VI3 (space group P63/mcm, hexagonal) by r2SCAN+U+rVV10 → ρ_calc 5.00 g cm⁻³; vs experiment: VI3 (hexagonal, R-3): density = 5.14 g/cm³
Ba4Cu2InVO10 (space group Fmm2, orthorhombic) by r2SCAN → ρ_calc 6.12 g cm⁻³, energy relative to the most stable decomposition products 113 meV/atom, cohesive energy per atom 5.13 eV per atom
IrF6 (space group R-3, rhombohedral), spins: c by r2SCAN with spin-orbit coupling → E_inv (r2SCAN, negative for inverted bands) 3.14 eV
CeMn3Rh3As4 (space group P-6m2, hexagonal) by r2SCAN → magnetic moment per atom 0.00 μB per atom
Cu3SbSe3 (space group R-3) by r2SCANh → theoretical E_g 1.27 eV; vs experiment: Cu3SbSe3 (Pnma): band gap = 0.95 eV (powder, 295 K, optical absorption edge)
InAlSiSe4 (space group I-4, tetragonal) by r2SCAN → atomic volume 28.8 Å3/atom
Li3CuF6 (space group R3, rhombohedral) by r2SCAN (remark: the magnetic order is undecided) → magnetic moment per atom 0.20 μB per atom
MgNi6O7 (space group R-3, rhombohedral) by r2SCAN+rVV10 → site magnetic moment (max.) 1.58 μB, magnetization 0.00 T, energy of the lowest non-ferromagnetic order relative to the ferromagnetic state -147 meV per magnetic atom
SrCu2ZnO4 (space group I4mm, tetragonal) by HSE06 → theoretical min. direct gap 2.29 eV
HfZr2O2 (space group Amm2, orthorhombic) by r2SCAN → magnetic moment per atom 0.00 μB per atom
Pb4S3I2 (space group R-3m, rhombohedral) by vdW-DF-cx → magnetic moment per atom 0.00 μB per atom
Ni4MnO5 (space group R-3m, rhombohedral), transition: Néel by PBE+U linear response, Monte Carlo → Néel temperature from linear-response theory 277 K